Computed values

BaSrGeTe5 (P1, #1) / DFT (PBEsol) / average volume per atom: 34 Å³ per atom
CaZn2P2 (P-3m1, #164) / r2SCAN meta-GGA / average volume per atom: 19 Å³ per atom [experimental value: volume = 19.31 Å³/atom (diffraction)]
ZrSn2Se6 (C2/m, #12) / r2SCAN+D3(BJ) / average volume per atom: 26 Å³ per atom
NbIrCo (P63/mmc), +2.4% uniaxial strain along [11-20] / DFT-LDA / average volume per atom: 14 Å³ per atom
Ba4AsBr2Cl3 (Imm2, #44) / r2SCAN meta-GGA / average volume per atom: 38 Å³ per atom
CaBi2HfO6 (R3, #146), biaxial ε_∥ = -2.4%, (0001) plane / MN15 / average volume per atom: 14 Å³ per atom
LaNiGe3 (I4mm, #107) / optB88-vdW / average volume per atom: 20 Å³ per atom
FrK2F3 (P-3m1, #164) / DFT (PBEsol) / average volume per atom: 22 Å³ per atom